We ran PET-OMAD-S (machine-learned potential) on CdCN₂ (space group R-3m, #166) and found that its atomic volume is 13 Å³ per atom. As measured, it has a volume of 13.10 Å³/atom (diffraction).
We ran mBEEF on MoWSi (space group Pmmn, #59) and found that its electronic DOS in a window of about ±0.2 eV centered on the Fermi energy is 0.426 states/eV per atom.
When GaLiS₂ (space group I-42d, #122) is calculated with HISS+SOC, the theoretical bandgap is 4.9 eV. In experiments on GaLiS2 (Pna21), the optical gap is 4.02 eV (at 80 K, from a Tauc plot of absorption, on a single crystal).
We ran PET-OMat-S (machine-learned potential) on In₂Ba₃As₃P (space group C2, #5) and found that its atomic volume is 33 Å³ per atom.
We ran GGA-PBEsol on TlAgSe₂ (space group R-3m, #166) (+2.4% biaxial strain in the (11-20) plane) and found that its atomic volume is 23 Å³ per atom. Measurements on unstrained TlAgSe2 (P-31m) find a volume of 28.01 Å³/atom (diffraction).
When L10 PtCo (+2% uniaxial strain along [001], other dimensions held) is calculated with MEAM (force field) (remark: without LO-TO splitting), the highest-frequency Γ mode without LO–TO splitting is 209 1/cm.
When AlIn₂AsSb₂ (space group I-4m2, #119) (+4.5% biaxial strain in the (001) plane) is calculated with TPSSh (remark: doubtful: the gap is so narrow that the bands may be crossed or inverted), the theoretical bandgap is 0.1 eV.
We ran GGA-PBEsol on ordered Cd₀.₆Zn₀.₄Te (space group R3m, #160) and found that its elastic-constant Debye temperature T_D is 179.5 K.
We ran GGA-PBEsol on ZnCuNiSc (space group F-43m, #216) and found that its bulk modulus K is 127 GPa.
We ran GGA-PBEsol on Zn₂CdMg₂O₅ (space group R-3m, #166) and found that its bulk modulus K is 166 GPa.
When Sn2Ge7Si (space group P1) is calculated with r2SCAN meta-GGA, the formation enthalpy is 0.0 eV per atom.
When Fe5Ni (space group P4/mmm) (+3% uniaxial strain along [001]) is calculated with r2SCAN meta-GGA (remark: not the ground state), the magnetization M is 2.4 Bohr magnetons per atom.
When Pb6SSeTe4 (space group P3m1) is calculated with DFT-LDA, the theoretical smallest direct gap is 0.388 eV.
We ran GLLB-SC on SrP3 (space group C2/m) and found that its theoretical bandgap is 1.4 eV.
When NbPt2S3Se3 (space group P3m1) is calculated with vdW-DF, the formation enthalpy is -0.6 eV per atom.
We ran GGA-PBEsol on SnVZr (space group P4/nmm, #129) and found that its electronic DOS in a window of about ±0.2 eV centered on the Fermi energy is 0.536 states/eV per atom, its elastic tensor component C11 is 150.1 GPa, its elastic tensor component C12 is 150.1 GPa, its elastic tensor component C13 is 100.6 GPa, its elastic tensor component C33 is 226.7 GPa and its elastic tensor component C44 is 68.18 GPa.
We ran GGA-PBEsol on PbSi₂Ge₃ (space group P3m1, #156) and found that its atomic volume is 24 Å³ per atom.
We ran r2SCAN meta-GGA on Ca₃SeO₆ (space group R-3, #148) (remark: without LO-TO splitting) and found that its highest-frequency Γ mode without LO–TO splitting is 738 1/cm.
When Ga₂TiMg₅ (space group C222, #21) is calculated with GGA-PBEsol, the atomic volume is 19 Å³ per atom.
We ran GGA-PBEsol on Be₂FrBO₃F₂ (space group R32, #155) (-2% biaxial strain in the (0001) plane) and found that its atomic volume is 14 Å³ per atom.
When Al₄PtNi₃ (space group Pmmm, #47) (on the lattice of Ru3PtAl4) is calculated with PET-OMat-S (machine-learned potential) (remark: without LO-TO splitting), the highest-frequency Γ mode without LO–TO splitting is 299 1/cm.
We ran r2SCAN meta-GGA on AlAgS₂ (space group R-3m, #166) and found that its lowest optical-branch frequency at the BZ center (negative for an imaginary mode) is 67.23 1/cm, its average κ_L at 300 K is 9.869 W/m-K, its κ_L perpendicular to c at 300 K is 9.526 W/m-K, its c-axis lattice thermal conductivity at 300 K is 10.56 W/m-K and its direction-averaged lattice contribution to the thermal conductivity at 300 K with every element isotopically pure is 9.933 W/m-K.
When Al2AsPSe6Te2 (space group P1) is calculated with HLE16 (remark: doubtful), the direction-averaged hole mass m_h (harmonic mean) is 0.836 mₑ.
When ordered Ga₀.₂Sc₀.₈N (space group I4/m, #87) is calculated with AK13, the theoretical smallest direct gap is 1.966 eV.
We ran GGA-PBEsol on SmOsGe3 (space group I4mm) and found that its magnetization M is 1.1 Bohr magnetons per atom.
When PbFe₅ (space group P-3m1, #164) is calculated with HSE06 hybrid DFT, the polycrystalline shear wave velocity is 2.252 km s⁻¹ and the elastic-constant Debye temperature T_D is 307.0 K.
We ran PET-MAD-S 1.6 (machine-learned potential) on 8H-SiC (-1.5% uniaxial strain along [0001]) and found that its E_strain is 3.757 meV atom⁻¹ and its longitudinal stress in uniaxial tension (+) or compression (−) is -7.712 GPa.
We ran GGA-PBEsol on Al₂Ga₂BAs₅ (space group R3m, #160) (+0.5% biaxial strain in the (10-10) plane) (remark: without LO-TO splitting) and found that its highest-frequency Γ mode without LO–TO splitting is 625 1/cm.
When CdPbSeTe (space group P3m1) (at 3 GPa) is calculated with PET-OMat-S+D3(BJ) (machine-learned potential), the atomic volume is 30 Å³ per atom.
We ran PET-OMat-S (machine-learned potential) on Bi₂Te₃ (space group I4₁md, #109) and found that its formation enthalpy is 0.0 eV per atom. Experimentally, Bi2Te3 (hexagonal, R-3m) has a formation enthalpy of -78.7 kJ/mol (298 K).
When Al₃GaN₂P₂ (space group Pm, #6) (+4.5% uniaxial strain along [001], other dimensions held) is calculated with MACE-MPA-0 (machine-learned potential), the E_strain is 16.88 meV atom⁻¹ and the longitudinal stress in uniaxial tension (+) or compression (−) is 7.635 GPa.
We ran GGA-PBEsol on BeZnAsH (space group P3m1, #156) and found that its electronic DOS in a window of about ±0.4 eV centered on the Fermi energy is 0.182 states/eV per atom and its ω_max(Γ) of the simulation cell is 1587 1/cm.